First-principles data

PBE0 run on TbN (Fm-3m, cubic) finished: modulus of elasticity in shear (isotropic) = 130 GPa, effective isotropic Young modulus Y = 312 GPa, Poisson's ratio of a randomly oriented polycrystal = 0.197, c11 = 345 GPa, c12 = 84.3 GPa, c13 = 84.3 GPa
r2SCAN run on rock-salt NaBr (Fm-3m) finished: modulus of elasticity in shear (isotropic) = 13.6 GPa, effective isotropic Young modulus Y = 34.0 GPa, Poisson's ratio of a randomly oriented polycrystal = 0.246, c11 = 48.1 GPa, c12 = 9.4 GPa, c13 = 9.4 GPa [measured: shear modulus 11.4 GPa, Young's modulus 30 GPa (polycrystal, 298 K), Poisson's ratio 0.26, C11 38.7 GPa (rock-salt, single crystal, 293 K), C12 10.29 GPa (300 K)]
LDA run on V2AlC MAX phase (P6_3/mmc, hexagonal) finished: modulus of elasticity in shear (isotropic) = 147 GPa, effective isotropic Young modulus Y = 352 GPa, Poisson's ratio of a randomly oriented polycrystal = 0.197, c11 = 377 GPa, c12 = 83.3 GPa, c13 = 117 GPa [measured: shear modulus 116 GPa (polycrystal, ultrasonic speeds of sound), Young's modulus 277 GPa (polycrystal, ultrasonic speeds of sound), Poisson's ratio 0.2 (211 MAX phase)]
optB88-vdW run on ErPdSb (F-43m) finished: modulus of elasticity in shear (isotropic) = 43.7 GPa, effective isotropic Young modulus Y = 113 GPa, Poisson's ratio of a randomly oriented polycrystal = 0.299, c11 = 145 GPa, c12 = 68.7 GPa, c13 = 68.7 GPa [measured: Young's modulus 123 GPa (half-Heusler, polycrystal, spark plasma sintered, PEM)]
revPBE run on gupeiite (Fe3Si) finished: modulus of elasticity in shear (isotropic) = 89.4 GPa, effective isotropic Young modulus Y = 235 GPa, Poisson's ratio of a randomly oriented polycrystal = 0.313, c11 = 270 GPa, c12 = 178 GPa, c13 = 178 GPa [measured: shear modulus 88 GPa (experimental value quoted from Rausch and Kayser), Young's modulus 203.07 GPa, C11 232 GPa (single crystal, 293 K, ultrasonic), C12 156 GPa (single crystal, 293 K, ultrasonic)]
PBE run on wurtzite GaN (P63mc) finished: modulus of elasticity in shear (isotropic) = 104 GPa, effective isotropic Young modulus Y = 260 GPa, Poisson's ratio of a randomly oriented polycrystal = 0.248, c11 = 324 GPa, c12 = 113 GPa, c13 = 80.3 GPa [measured: shear modulus 123 GPa (isotropic average of measured elastic constants), Young's modulus 295 GPa (nanoindentation), Poisson's ratio 0.18 (single crystal, 298 K), C11 374 GPa (wurtzite), C12 145 GPa (298 K), C13 106 GPa (wurtzite, single crystal, bulk)]
vdW-DF-cx run on half-Heusler HfNiSn (F-43m) finished: modulus of elasticity in shear (isotropic) = 83.3 GPa, effective isotropic Young modulus Y = 209 GPa, Poisson's ratio of a randomly oriented polycrystal = 0.251, c11 = 263 GPa, c12 = 78.3 GPa, c13 = 78.3 GPa [measured: shear modulus 65.9 GPa (half-Heusler, isotropic polycrystal, printed as c44, RUS), Young's modulus 161.1 GPa (half-Heusler, polycrystal, RUS), Poisson's ratio 0.223 (half-Heusler, polycrystal, hot-pressed)]
rVV10 run on crocoite (PbCrO4) finished: modulus of elasticity in shear (isotropic) = 21.7 GPa, effective isotropic Young modulus Y = 57.5 GPa, Poisson's ratio of a randomly oriented polycrystal = 0.327, c11 = 114 GPa, c12 = 28.0 GPa, c13 = 34.5 GPa
r²SCAN0 run on TbPO4 (I4_1/amd, tetragonal) finished: modulus of elasticity in shear (isotropic) = 67.1 GPa, effective isotropic Young modulus Y = 177 GPa, Poisson's ratio of a randomly oriented polycrystal = 0.317, c11 = 301 GPa, c12 = 31.8 GPa, c13 = 105 GPa
r²SCAN+rVV10 run on WB4 (P63/mmc) finished: modulus of elasticity in shear (isotropic) = 232 GPa, effective isotropic Young modulus Y = 557 GPa, Poisson's ratio of a randomly oriented polycrystal = 0.199, c11 = 587 GPa, c12 = 121 GPa, c13 = 102 GPa
vdW-DF2 run on zincblende GaP finished: modulus of elasticity in shear (isotropic) = 46.1 GPa, effective isotropic Young modulus Y = 111 GPa, Poisson's ratio of a randomly oriented polycrystal = 0.200, c11 = 106 GPa, c12 = 39.1 GPa, c13 = 39.1 GPa [measured: shear modulus 56 GPa (polycrystal, 298 K), Young's modulus 140 GPa, Poisson's ratio 0.31 (single crystal), C11 141.2 GPa (single crystal, 300 K), C12 62.03 GPa]
BEEF-vdW run on YB6 (Pm-3m, cubic) finished: modulus of elasticity in shear (isotropic) = 75.3 GPa, effective isotropic Young modulus Y = 197 GPa, Poisson's ratio of a randomly oriented polycrystal = 0.309, c11 = 455 GPa, c12 = 31.3 GPa, c13 = 31.3 GPa [measured: Young's modulus 383 GPa]
LDA run on C15 NbCr2 finished: modulus of elasticity in shear (isotropic) = 59.1 GPa, effective isotropic Young modulus Y = 165 GPa, Poisson's ratio of a randomly oriented polycrystal = 0.394, c11 = 330 GPa, c12 = 225 GPa, c13 = 225 GPa [measured: shear modulus 79.6 GPa (experiment quoted from Chu et al. 1995), Young's modulus 214.1 GPa (experiment quoted from Chu et al. 1995), Poisson's ratio 0.34 (experiment quoted from Chu et al. 1995)]
r²SCAN0 run on fluorite-type SrCl2 (Fm-3m) finished: modulus of elasticity in shear (isotropic) = 15.5 GPa, effective isotropic Young modulus Y = 41.1 GPa, Poisson's ratio of a randomly oriented polycrystal = 0.322, c11 = 75.5 GPa, c12 = 19.9 GPa, c13 = 19.9 GPa [measured: shear modulus 14.41 GPa (fluorite, single crystal, 298 K, isotropic Hill average from single-crystal elastic constants, Brillouin scattering), Poisson's ratio 0.327 (fluorite, 298 K, Hill average of single-crystal constants, Brillouin scattering elastic constants), C11 68 GPa (fluorite, single crystal, 300 K, ultrasonic), C12 16.4 GPa]
r²SCAN+D4 run on hexagonal La2O3 (P-3m1) finished: modulus of elasticity in shear (isotropic) = 44.1 GPa, effective isotropic Young modulus Y = 118 GPa, Poisson's ratio of a randomly oriented polycrystal = 0.341, c11 = 216 GPa, c12 = 130 GPa, c13 = 86.8 GPa
PBE0 run on rock-salt NaF (Fm-3m) finished: modulus of elasticity in shear (isotropic) = 32.6 GPa, effective isotropic Young modulus Y = 80.2 GPa, Poisson's ratio of a randomly oriented polycrystal = 0.230, c11 = 102 GPa, c12 = 23.4 GPa, c13 = 23.4 GPa [measured: shear modulus 31 GPa (rocksalt), Young's modulus 79.01 GPa (single crystal), Poisson's ratio 0.236 (isotropic average of measured elastic constants), C11 97.1 GPa (300 K), C12 23.8 GPa (NaCl type, single crystal, 300 K, adiabatic)]
r2SCAN run on zircon-type LuPO4 (I4_1/amd, tetragonal) finished: modulus of elasticity in shear (isotropic) = 74.8 GPa, effective isotropic Young modulus Y = 194 GPa, Poisson's ratio of a randomly oriented polycrystal = 0.300, c11 = 305 GPa, c12 = 31.1 GPa, c13 = 106 GPa [measured: shear modulus 73.3 GPa (Hill average of elastic constants measured by Brillouin scattering), Young's modulus 192.1 GPa (Hill average of elastic constants measured by Brillouin scattering), Poisson's ratio 0.31 (Hill average of elastic constants measured by Brillouin scattering), C11 320 GPa (Brillouin scattering), C12 36 GPa (Brillouin scattering), C13 115 GPa (Brillouin scattering)]
PBEsol run on CaWO4 (I41/a) finished: modulus of elasticity in shear (isotropic) = 32.3 GPa, effective isotropic Young modulus Y = 85.6 GPa, Poisson's ratio of a randomly oriented polycrystal = 0.325, c11 = 144 GPa, c12 = 67.4 GPa, c13 = 46.5 GPa [measured: shear modulus 37.23 GPa (tetragonal, 293 K, Hill average of measured adiabatic single-crystal elastic constants), Young's modulus 96 GPa, Poisson's ratio 0.299 (tetragonal, 293 K, Hill average of measured adiabatic single-crystal elastic constants), C11 146 GPa (tetragonal, single crystal, 298 K), C12 55.4 GPa (single crystal, 293 K), C13 58.9 GPa (4.2 K, ultrasound velocities)]
PBEsol run on wurtzite InN (P6_3mc, hexagonal) finished: modulus of elasticity in shear (isotropic) = 54.2 GPa, effective isotropic Young modulus Y = 143 GPa, Poisson's ratio of a randomly oriented polycrystal = 0.324, c11 = 215 GPa, c12 = 107 GPa, c13 = 88.9 GPa [measured: C12 104 GPa (wurtzite, 300 K); InN (P63mc): C11 225 GPa (film, grazing-incidence inelastic x-ray scattering), C13 108 GPa (film, grazing-incidence inelastic x-ray scattering)]
r²SCAN0 run on rocksalt LiI finished: modulus of elasticity in shear (isotropic) = 13.8 GPa, effective isotropic Young modulus Y = 33.9 GPa, Poisson's ratio of a randomly oriented polycrystal = 0.229, c11 = 35.8 GPa, c12 = 13.4 GPa, c13 = 13.4 GPa [measured: shear modulus 10.89 GPa (rock salt, single crystal, 295 K, Hill average of single-crystal constants, ultrasonic pulse), Young's modulus 27.45 GPa (NaCl structure, polycrystal, 298 K, Voigt-Reuss-Hill average of single-crystal constants, from single-crystal elastic constants), Poisson's ratio 0.262 (NaCl structure, polycrystal, 298 K, Voigt-Reuss-Hill average of single-crystal constants, from single-crystal elastic constants), C11 29.07 GPa (NaCl type, single crystal, 295 K), C12 14 GPa (NaCl type, 298 K, adiabatic)]
revPBE+D3 run on La3S4 (I-43d) finished: modulus of elasticity in shear (isotropic) = 37.7 GPa, effective isotropic Young modulus Y = 98.1 GPa, Poisson's ratio of a randomly oriented polycrystal = 0.303, c11 = 137 GPa, c12 = 55.7 GPa, c13 = 55.7 GPa
revPBE run on ZrB12 (Fm-3m, cubic) finished: modulus of elasticity in shear (isotropic) = 201 GPa, effective isotropic Young modulus Y = 466 GPa, Poisson's ratio of a randomly oriented polycrystal = 0.158, c11 = 424 GPa, c12 = 129 GPa, c13 = 129 GPa [measured: C11 443 GPa (low-temperature measurement), C12 129 GPa (low-temperature measurement)]
PBE run on 1T-TiSe2 (P-3m1, trigonal) finished: modulus of elasticity in shear (isotropic) = 11.5 GPa, effective isotropic Young modulus Y = 27.4 GPa, Poisson's ratio of a randomly oriented polycrystal = 0.197, c11 = 91.7 GPa, c12 = 19.3 GPa, c13 = 1.5 GPa [measured: C11 120 GPa (trigonal, single crystal, inelastic neutron scattering), C12 42 GPa]
r²SCAN+rVV10 run on Pd (Fm-3m, cubic) finished: modulus of elasticity in shear (isotropic) = 62.3 GPa, effective isotropic Young modulus Y = 169 GPa, Poisson's ratio of a randomly oriented polycrystal = 0.356, c11 = 250 GPa, c12 = 169 GPa, c13 = 169 GPa [measured: shear modulus 48 GPa (fcc, 293 K), Young's modulus 117 GPa (fcc), Poisson's ratio 0.39 (296 K, annealed), C11 227.1 GPa (fcc, 298 K), C12 177.1 GPa (single crystal, 293 K, ultrasonic)]